Simulation summary

Compound; Symmetry; Case; Method; Remark; net magnetic moment μ [μB per atom]; experiment
CoWF6; No. 148; in the MnWF6 lattice; MS-B86bl; -; 0.12; -
zinc-blende manganese telluride; -; -; MS-PBEl; -; 2.50; -
cubic Mn2FeGa; -; -; r²SCAN; doubtful; 1.80; Mn2FeGa (tetragonal Heusler (D0_22-type), I4/mmm): saturation moment per atom = 0.1775 μB (5 K, magnetometry)
CrMn2Pt; No. 123; -; HSE; doubtful; 0.99; -
hexagonal Mn3Sn; -; -; r²SCAN; -; 2.80; -
Ru2FePd5; No. 139; -; r²SCAN; not the ground state; 0.89; -
ordered Ni2Sn0.5Si0.5O4; No. 216; at a pressure of 8 GPa; GGA-PBEsol; -; 0.57; -
NbCoNiAl; No. 216; uniaxially strained by +2% along [111], zero transverse strain; r²SCAN; -; 0.42; -
Ir2CoNi; C2/m; -; LDA (VWN); -; 0.55; -
Fe4Pd6ZnAg; I4/mmm; -; HSE; doubtful: the cell isn't fully relaxed; 1.27; -
LiRuP2O6; No. 146; -; GGA-PBEsol; -; 0.10; -
Nb2VAu9; No. 164; -; GGA-PBEsol; doubtful: two programs disagree under PBEsol; 0.61; -
TaWCo4; No. 65; in the TaWMo4 lattice; AM05; -; 0.30; -
Hf2MnVPt4; No. 65; in the Mo2MnVPt4 lattice; GGA-PBEsol; -; 0.30; -
MgTaCo2; No. 123; under biaxial strain of +1.6% in the (001) plane, other dimensions fixed; MS-B86bl; -; 0.36; -
PrYO2; No. 166; -; r²SCAN; doubtful: the cell isn't fully relaxed; 0.51; -